ordered Ga1.5Al0.5O3 (Cm, no. 8), -0.75% [001] uniaxial strain | HSE06@PBE | calculated smallest direct gap 4.282 eV; vs experiment: Ga1.5Al0.5O3 (alloy, monoclinic beta, C2/m): band gap = 5.15 eV (film, XPS energy loss onset)
CdZnS2 (P3m1), at 6 GPa | HSE06@PBE | calculated smallest direct gap 2.633 eV
Hf3GeO8 (P-42m, no. 111), same cell size and shape as Hf3ZrO8 | PBE0 | calculated smallest direct gap 6.469 eV
ordered Ge1.5Si1.5N4 (Pm, no. 6) | HSE06@PBE | calculated smallest direct gap 4.922 eV
Ag2KPS4 (I-42m, no. 121) | GLLB-SC | calculated smallest direct gap 2.969 eV
ordered Cd0.5Hg0.5Se0.5Te0.5 (P3m1, no. 156), -0.5% [0001] uniaxial strain | r2SCAN (remark: doubtful: the gap is so narrow that the bands may be crossed or inverted) | calculated smallest direct gap 0.037 eV
ordered Rb0.5K0.5H2N (Pm, no. 6), -1.5% [100] uniaxial strain | HSE06 | calculated smallest direct gap 3.740 eV
Ge2SbScTe5 (P3m1, no. 156) | GLLB-SC | calculated smallest direct gap 0.712 eV
PbTe (P63/mmc, no. 194) | GW (G₀W₀@PBE) (remark: doubtful: the step to a band edge, which was taken from another method's bands, may not hold here) | calculated smallest direct gap 0.496 eV; vs experiment: PbTe (rocksalt, Fm-3m): smallest direct gap = 0.32 eV (300 K, direct)
ordered Hf0.5Ti0.5O2 (C2/m, no. 12) | HSE06 | calculated smallest direct gap 4.553 eV
Ga2PAs (P-4m2) | PBEsol | calculated smallest direct gap 1.055 eV; vs experiment: GaP0.5As0.5 (alloy, F-43m): smallest direct gap = 2.04 eV (polycrystal, 1e+17 carriers per cm³, 300 K, electroreflectance)
ordered HfS1.5Se0.5 (P3m1, no. 156), strained +3.38% in shear between [0001] and [11-20] | GW (G₀W₀@PBE) | calculated smallest direct gap 2.300 eV
rock-salt SnSe (Fm-3m), -1.5% uniaxial strain along [001] | HSE06 | calculated smallest direct gap 0.215 eV; vs experiment: unstrained SnSe (orthorhombic layered Pmcn, Pnma): smallest direct gap = 1.05 eV (300 K, polarised white-light reflection/transmission)
ordered Ga0.5Al0.5N (P3m1, no. 156) | PBE0@PBE | calculated smallest direct gap 4.773 eV
In3P2As (P3m1), +1.5% biaxial strain in the (0001) plane | HSE06@PBE | calculated smallest direct gap 0.880 eV
BiMg2Sb3O12 (Cmm2, no. 35) | HSE06@PBE | calculated smallest direct gap 2.274 eV